Simulation summary

## Br2GeHfZr [#156]
r2SCAN+rVV10 results
volume per atom: 24 Å³/atom

## TeSe2 [C2/m]
optB86b-vdW results
crystallographic density D_x: 5.84 g/cc
energy relative to competing phases: 15 meV/atom
N(E_F): 0.00 per eV per atom

## LaBi2Te2I5 [C2/m]
HSE06+D3 results
computed bandgap energy: 1.4 eV

## PPb [#164]
DFT-LDA results
crystallographic density D_x: 7.25 g/cc
N(E_F): 0.06 per eV per atom

## GaIrTi [#194]
r2SCAN+rVV10 results
volume per atom: 15 Å³/atom

## Cr2O3 [Ia-3]
r2SCAN+U results
magnetization M: 1.2 Bohr magnetons per atom

## Zr(OH)2F2·5H2O [P2/c]
r2SCAN+rVV10 results
minimum optical vibrational frequency: -101 cm-1
highest Γ-point phonon frequency including LO–TO splitting: 3748 cm-1

## Au3Se2Tl [#164]
r2SCAN+rVV10 results
computed bandgap energy: 0.9 eV

## Sb3AsO2S4 [P-1]
r2SCAN+D4 results
electron band mass: 0.54 m0

## P4Pa3 [#220]
r2SCAN meta-GGA results
formation energy per atom: -1.4 eV atom⁻¹

## Al6B19N5O30 [#160]
r2SCAN meta-GGA results
crystallographic density D_x: 3.30 g/cc
energy relative to competing phases: 40 meV/atom
E_coh per atom: 6.66 eV atom⁻¹

## GdH2IrSn [#194]
r2SCAN meta-GGA results
highest Γ-point phonon frequency without LO–TO splitting: 1903 cm-1
minimum optical vibrational frequency: 68 cm-1
ν(H) for oscillation in unison with its own images: 1084 cm-1

## AsKS2 [#9]
r2SCAN+rVV10 results
formation energy per atom: -0.8 eV atom⁻¹

## trigonal kalsilite (AlKO4Si)
r2SCAN, of the electrons alone, at long wavelengths results
optical index n: 1.536
optical anisotropy Δn: 0.003
lab value: AlKO4Si (kaliophilite): refractive index = 1.532 (at 589 nm, single tabulated index), size of the birefringence = 0.005 (single crystal, at 589 nm)

## InI [Cmcm]
an optimally tuned hybrid (PBE-based, with a spin-orbit correction) results
computed energy difference ΔE_g between the smallest direct and fundamental band gaps using the optimally tuned (OT) hybrid: 0.16 eV

## CdI8Pb3 [#166]
HSE06 hybrid DFT results
computed direct band gap: 2.92 eV

## GeO6PbTe [#149]
HSE06 hybrid DFT results
formation energy per atom: -1.3 eV atom⁻¹

## O4SbTa [#15]
HSE06 hybrid DFT results
computed direct band gap: 3.55 eV
lab value: O4SbTa (Pna21): band gap = 3.7 eV (powder, diffuse reflectance)

## C4ErNb3 [#166]
linear response in r2SCAN results
EPC constant λ: 1.18

## Ag2CuPSe4 [Pmn21]
HSE06 hybrid DFT results
computed direct band gap: 1.34 eV

## Rb2Mg2W3O12 [P213]
r2SCAN meta-GGA results
crystallographic density D_x: 5.04 g/cc
energy relative to competing phases: 12 meV/atom
E_coh per atom: 5.85 eV atom⁻¹

## ClScTe [#59]
HSE06 hybrid DFT results
computed bandgap energy: 1.1 eV

## Li2Si3B2O10 [I-42d]
r2SCAN meta-GGA results
crystallographic density D_x: 2.73 g/cc
energy relative to competing phases: 71 meV/atom
E_coh per atom: 6.15 eV atom⁻¹

## GaAl2N3 [Cmc21]
HSE06 hybrid DFT results
computed bandgap energy: 4.8 eV
lab value: GaAl2N3 (alloy, P63mc): band gap = 4.87 eV (film, optical transmittance and reflectance)

## Cd2O6SbSc [#146]
HSE06 hybrid DFT results
computed direct band gap: 3.68 eV
crystallographic density D_x: 6.35 g/cc
energy relative to competing phases: -2 meV/atom

## Mo2O7Tl2 [#2]
r2SCAN+rVV10 results
crystallographic density D_x: 6.63 g/cc
energy relative to competing phases: -2 meV/atom
E_coh per atom: 5.19 eV atom⁻¹

## double perovskite Ba2InNbO6
r2SCAN meta-GGA results
formation energy per atom: -2.9 eV atom⁻¹

## FO6P2Sc [#122]
DFT (PBEsol) results
crystallographic density D_x: 2.72 g/cc

## GeLaRh [#62]
DFT-LDA results
formation energy per atom: -0.9 eV atom⁻¹

## Al2BaSe6Ti [#1]
DFT (PBE) results
magnetization M: 0.0 Bohr magnetons per atom

## HfS3Sr [#62]
r2SCAN meta-GGA results
high-frequency dielectric constant: 6.53

## CaGa2O6Si [#14]
r2SCAN meta-GGA results
volume per atom: 11 Å³/atom